Computed values

Crystal	Space group	Method	Atomic volume [Å^3/atom]	lab value
HfTi2Os3Al6	Imm2, No. 44	r2SCAN	15	-
wurtzite zinc monoxide	-	PET-OMAD-S (machine-learned potential)	12	volume = 11.90 Å³/atom (298 K, diffraction)